First-principles data

[DFT (r2SCAN)] RuRh4Ga5 (C2/m, monoclinic): mean atomic volume = 13.5 Å³ per atom
[r2SCAN+rVV10] Tl5Cu3Br9 (Cm, monoclinic): mean atomic volume = 29.2 Å³ per atom
[DFT (r2SCAN)] BaPt4Au (P-6m2, hexagonal): mean atomic volume = 19.8 Å³ per atom
[DFT (r2SCAN)] Ba2AcNbO6 (P2_1, monoclinic): mean atomic volume = 16.9 Å³ per atom
[DFT (r2SCAN)] KB3C (Pnma, orthorhombic): mean atomic volume = 9.7 Å³ per atom
[DFT (PBE)] Nb3Ir2Si3 (Cmcm, orthorhombic), NM calculation: mean atomic volume = 15.3 Å³ per atom
[HSEsol] MgAl2Te4 (I-4): mean atomic volume = 31.8 Å³ per atom
[DFT (r2SCAN)] BaPd2Zn2 (I4/mmm, tetragonal): mean atomic volume = 21.2 Å³ per atom
[DFT (r2SCAN)] PbLa4I5 (C2/m): mean atomic volume = 41.3 Å³ per atom
[DFT (r2SCAN)] Fe2Ga9 (I4/mmm): mean atomic volume = 16.8 Å³ per atom
[DFT (r2SCAN)] Re5Ru2B4 (R-3m, rhombohedral): mean atomic volume = 11.5 Å³ per atom
[DFT (r2SCAN)] CsCaCo4P4 (P4/mmm): mean atomic volume = 17.6 Å³ per atom
[r2SCAN+rVV10] Ba4PdH2F6 (I4/mmm, tetragonal): mean atomic volume = 18.9 Å³ per atom
[r2SCAN+rVV10] ordered CsI0.8Br0.2 (Immm, orthorhombic): mean atomic volume = 46.6 Å³ per atom
[DFT (r2SCAN)] CuMgVO4 (Cmcm): mean atomic volume = 11.0 Å³ per atom
[r2SCAN+D3] Bi2RhS4Br (C2/m, monoclinic): mean atomic volume = 23.9 Å³ per atom
[DFT (PBE)] Mo2ReB3 (Cmcm, orthorhombic): mean atomic volume = 10.3 Å³ per atom
[r2SCAN+rVV10] Rb2CrVCl6 (I4/mmm, tetragonal): mean atomic volume = 24.5 Å³ per atom
[r2SCAN+U] Li4UO5 (I4/m, tetragonal): mean atomic volume = 9.9 Å³ per atom
[DFT (PBE)] Li3Ca3SbP2 (P-62m): mean atomic volume = 21.0 Å³ per atom
[DFT (r2SCAN)] Zn2Mn7S9 (P3m1): mean atomic volume = 20.9 Å³ per atom
[r2SCAN+rVV10] BaGd2Te4 (Pnma, orthorhombic): mean atomic volume = 35.9 Å³ per atom; vs experiment: volume = 35.64 Å³/atom (diffraction)
[DFT (r2SCAN)] BiBO3 (bismuth orthoborate) (P6_322, hexagonal): mean atomic volume = 13.1 Å³ per atom; vs experiment: BiBO3 (P21/c): volume = 13.07 Å³/atom (diffraction)
[DFT (PBE)] LiSrHTe (P3m1, trigonal): mean atomic volume = 21.4 Å³ per atom
[hybrid DFT (HSE06)] NaCuC2O4 (P-1, triclinic): mean atomic volume = 15.0 Å³ per atom
[DFT (PBE)] Ag4Sn3Se5 (R3m, rhombohedral): mean atomic volume = 25.3 Å³ per atom
[DFT (r2SCAN)] BiAlO3 (Pbcm, orthorhombic): mean atomic volume = 14.8 Å³ per atom
[r2SCAN+U] K2Fe(SO4)F2 (P2_1/m, monoclinic): mean atomic volume = 15.2 Å³ per atom
[DFT (r2SCAN)] LaMnSiN (P4/nmm, tetragonal): mean atomic volume = 16.2 Å³ per atom
[r2SCAN+U+rVV10] Fe2CrBr6 (P2_1/c, monoclinic): mean atomic volume = 25.6 Å³ per atom
[DFT (r2SCAN)] double perovskite Sr2InReO6: mean atomic volume = 13.2 Å³ per atom
[DFT (r2SCAN)] TcPt3 (Pm-3m, cubic): mean atomic volume = 15.3 Å³ per atom